Compound & Symmetry & Case & Method & Remark & Result & lab value \\
\hline
HfO$_2$ & C2/m, #12 & - & HSE06 & - & softest optical mode frequency at q = 0 (negative if unstable) 126.3 cm-1 & - \\
ReTiS$_3$Se & P3m1, #156 & - & r²SCAN & - & net spin moment 0.1 μB/atom & - \\
Sn$_3$Mo$_2$Ge & Fmm2, #42 & on the lattice of Mo2Sn3Pb & HSEsol & - & mean density of states in a window of roughly ±0.2 eV centred on E$_F$ 0.254 states/eV per atom & - \\
Cd$_5$OSe$_4$ & I$\bar{4}$m2, #119 & - & LDA & - & elastic tensor component C$_{13}$ 62.21 GPa; elastic tensor component C$_{33}$ 68.46 GPa; elastic tensor component C$_{44}$ 17.05 GPa; ν$_H$ 0.402; aggregate compressional wave velocity V$_P$ 3.805 km/s; polycrystalline transverse sound velocity 1.541 km/s & - \\
AlIn$_5$Sb$_3$As$_3$ & P3m1, #156 & - & r²SCAN & - & volumetric mass density 5.352 g/cm3; mean nearest-neighbour (NN) spacing 2.670 angstrom; lattice parameter a 4.428 angstrom; lattice parameter c 21.76 angstrom; average distance from the Sb site to its 4 nearest neighbors 2.785 angstrom & - \\
TlZnAsSe & R3m, #160 & - & LAK & - & volume 28 Å^3/atom & - \\
InRb$_2$CsCl$_4$ & P2/m, #10 & - & vdW-DF-cx & - & theoretical energy band gap 3.5 eV & - \\
SnPb$_4$STe$_4$ & R$\bar{3}$m, #166 & +2% biaxial strain in the (10-10) plane & HSE06 & - & theoretical energy band gap 0.5 eV & - \\
NaO & P6$_3$/mmc, #194 & - & r²SCAN & without LO-TO splitting & highest phonon wavenumber at q = 0 (without LO–TO splitting) 783 cm-1 & NaO (P-62m): highest zone-centre phonon = 794 cm⁻¹ (powder, Raman) \\
VHf$_3$P$_4$ & P3m1, #156 & - & r²SCAN & - & softest optical mode frequency at q = 0 (negative if unstable) 85.73 cm-1 & - \\
Hg$_6$S$_4$SeTe & P3m1, #156 & - & PBEsol & - & elastic tensor component C$_{44}$ 11.75 GPa; ν$_H$ 0.378; aggregate compressional wave velocity V$_P$ 3.061 km/s; polycrystalline transverse sound velocity 1.357 km/s; Debye temperature from elastic constants 151.3 K & - \\
Au$_2$Mo$_3$ & I4/mmm, #139 & - & PET-OMAD-S (machine-learned potential) & - & shear modulus (VRH average) 72.26 GPa; Young's modulus (Voigt–Reuss–Hill average) 195.9 GPa; elastic tensor component C$_{11}$ 277.3 GPa; elastic tensor component C$_{12}$ 227.4 GPa; elastic tensor component C$_{13}$ 179.5 GPa; elastic tensor component C$_{33}$ 305.5 GPa & - \\
Mg$_5$Sr & P6/mmm, #191 & - & LDA & - & volume 26 Å^3/atom & - \\
ZnPt$_2$Y$_3$ & P4/mmm, #123 & on the lattice of Y3Co2Zn & MACE-MPA-0 (machine-learned potential) & - & softest optical mode frequency at q = 0 (negative if unstable) 59.21 cm-1 & - \\
Rh$_3$BaGe$_2$ & P6/mmm, #191 & - & SOGGA & - & enthalpy of formation -0.7 eV/atom & - \\
TiNb3Cu2Al6 & R3m & - & r²SCAN & - & volumetric mass density 5.655 g/cm3; mean nearest-neighbour (NN) spacing 2.614 angstrom; lattice parameter a 5.126 angstrom; lattice parameter c 23.83 angstrom; mean separation ⟨d⟩ between niobium and its 16 closest neighbors 2.988 angstrom; mean separation ⟨d⟩ between titanium and its 16 closest neighbors 2.988 angstrom & - \\
wurtzite CdO & - & +1.5% biaxial strain in the (10-10) plane & PBEsol & - & volume 16 Å^3/atom & unstrained CdO (Fm-3m): volume = 12.94 Å³/atom (diffraction) \\
Sn$_2$Si$_3$Ge$_5$ & R3m, #160 & - & GFN1-xTB (tight binding) & - & elastic tensor component C$_{44}$ 25.63 GPa; ν$_H$ 0.305; Vickers hardness H$_V$ from an empirical formula 4.604 GPa; aggregate compressional wave velocity V$_P$ 4.880 km/s; polycrystalline transverse sound velocity 2.584 km/s; Debye temperature from elastic constants 294.4 K & - \\
Al$_3$PAsSb & Cm, #8 & at 1 GPa & PBEsol & - & softest optical mode frequency at q = 0 (negative if unstable) 70.88 cm-1; average lattice thermal conductivity at 300 K 27.69 W m⁻¹ K⁻¹; average κ$_L$ at 300 K (isotopically pure) 28.06 W m⁻¹ K⁻¹ & - \\
CoC$_2$N$_2$SeS & Cm, #8 & - & PBEsol+DMFT & - & maximum long-time d-shell magnetic moment in the paramagnetic phase 2.783 Bohr magnetons; largest instantaneous d-shell moment m$_{inst}$ 2.839 Bohr magnetons & - \\
Sn$_2$Ag$_2$Ba & I4/mmm, #139 & - & r²SCAN & - & volume 27 Å^3/atom & volume = 26.26 Å³/atom (diffraction) \\
MoNbSi$_4$ & C2/m, #12 & - & optB88-vdW & - & mean density of states in a window of roughly ±0.2 eV centred on E$_F$ 0.279 states/eV per atom & - \\
Ge$_3$Si & P$\bar{4}$m2, #115 & at 8 GPa & PBEsol & - & volume change -8.292 % & - \\
Na2SiSeO6 & R3 & - & SevenNet-0 (machine-learned potential) & without LO-TO splitting & highest phonon wavenumber at q = 0 (without LO–TO splitting) 750 cm-1 & - \\